We ran r2SCAN meta-GGA on Al incorporated on the Si sublattice (Al_Si) in YScSi₂O₇ [#5] (1 of 6 replaced) and found that its total spin magnetic moment of the cell is 1 μ_B and its maximum atom-resolved spin moment is 0.543 μ_B. We ran MACE-MPA-0 (machine-learned potential) on a neutral O interstitial (Oᵢ) in bixbyite indium sesquioxide [#206] (40-atom host supercell, O-rich regime) and found that its defect formation enthalpy ΔH_f is 1.5 eV. We ran DFT (PBE) on BaSrHfZrO₆ [#10] and found that its ΔE_f is -3.3 eV/atom. When ordered AlSb₀.₂₅As₀.₇₅ [#215] is calculated with LAK, the hole effective mass m_h* harmonically averaged over directions is 0.248 m₀, the Hill shear modulus is 43.59 GPa, the VRH Young's modulus is 107.2 GPa, the highest zone-center phonon frequency of the computed cell is 393.1 cm-1 and the energy of mixing ΔE_mix (reference states: AlAs and AlSb, both in space group F4̄3m) is 37.19 meV/atom. We ran DFT (PBEsol) on Ga₃AlP₃Sb [#25] and found that its B_0 is 75 GPa. We ran DFT-LDA on a (110) slab of CoNiIn₂ [#123] (6.5 Å slab) and found that its density of electronic states g(E) within roughly 0.2 eV on either side of the Fermi level is 0.810 states/eV per atom and its maximum atom-resolved spin moment is 0.214 μ_B. When a neutral O interstitial defect (Oᵢ) in ordered ZnS₀.₅Se₀.₅ [#156] (36 atoms per supercell) is calculated with PBE0, the computed largest gap near E_F is 3.466 eV and the computed gap between the highest occupied and lowest unoccupied levels is 3.466 eV. We ran PBE+D3(BJ) on Sb incorporated on the S sublattice (Sb_S) (site 3 of 3) in HfSSe [#156] (1 of 12 replaced) and found that its a is 3.661 Å, its unit-cell parameter c is 17.89 Å, its ⟨d_NN⟩ (dopant site, 3-fold coordination) is 2.909 Å and its lattice volume change on a per-atom basis is 0.807 %. When H2NiO2 (P-3m1) is measured, the volume is 7.80 Å³/atom (293 K, diffraction). We ran r²SCAN+rVV10 on H2NiO2 [P-3m1] and found that its cell volume per atom is 7 Å³ per atom. We ran DFT (PBE) on a (010) slab of Ge₂N₂O [#36] (8.7 Å slab) and found that its ionization energy is 6.6 eV. When the (001) surface of Al (Fm-3m) is measured, the work function is 4.41 eV (fcc, (001) face). We ran r²SCAN+D3(BJ) on a (001) slab of aluminum (14.1 Å slab) and found that its electron work function is 4.3 eV. We ran PBE+D3 on Se incorporated on the Br sublattice (Se_Br) in potassium bromide [#166] (-2.4% biaxial strain in the (111) plane, 1/16 doping) and found that its total spin magnetic moment of the cell is 1 μ_B and its maximum atom-resolved spin moment is 0.819 μ_B.